Crystal  Space group  Case  Functional  Computed band gap [eV]  experimental value
SrPdO3 (strontium palladium oxide)  No. 12  +2% (010) biaxial strain, out-of-plane dimension fixed  B3PW91  3.3  -
CsAgSe (cesium silver selenide)  No. 129  -  HSE06  1.6  -
ZnSiO3  No. 155  -  r²SCAN+rVV10  4.1  -
Mg2PbS3 (magnesium lead sulfide)  No. 164  -1% equibiaxial strain in (0001)  HSE06  1.7  -
SbNS2Cl6  Immm  at 2 GPa  r²SCAN+rVV10  1.9  -
PbCsCO3F  No. 187  -  PBEsol  3.4  band gap 4.1 eV (experimental value quoted from Tran et al. 2014)
ZnAl2O4 spinel  Fd-3m  -1.5% uniaxial strain along [111]  optB86b-vdW  4.0  -
intermetallic EuAgBi  No. 186  -  PBEsol  0.0  -
Sr5Mg  P-62m  -  HISS+SOC  0.0  -
NaBiSe2 (sodium bismuth selenide)  No. 166  -  WC  1.0  -
intermetallic MnCo2Pt  No. 123  -  HISS  0.0  -
intermetallic TaNbMo3  No. 160  -  HSE06  0.0  -
AlGeO3  No. 162  pressure: 10 GPa  LAK  4.9  -
hexagonal Pd2Ge  No. 189  -  HSE12s  0.0  -
Mg3PI3  No. 6  -  B1WC  3.3  -
intermetallic TiPdIn  No. 63  -  PBEsol  0.0  -
intermetallic Ba2Ca4Sr3Mg3  No. 12  -  HSE06  0.0  -
ordered InAs0.8Sb0.2  No. 119  -  HSE06  0.2  -
SrGaP (strontium gallium phosphide)  No. 156  -  HSE06  0.2  -
ordered Cd0.8Hg0.2Se0.2Te0.8  No. 160  -  PBEsol+D3(BJ)  0.0  -
AuAgRbKCs2P2  No. 1  -  GW (G0W0 from HSE06)  2.0  -
ordered Mg0.5Zn0.5O  No. 187  pressure: 2 GPa  LDA  1.3  Mg0.5Zn0.5O (alloy, P63mc): band gap 4.5 eV (film)
C2H2O4  No. 14  pressure: 4 GPa  QSGW  7.7  -
stibnite-type Bi2S3  -  +0.75% equibiaxial strain in (100)  sX-LDA  1.7  unstrained Bi2S3 (orthorhombic, Pnma): band gap 1.3 eV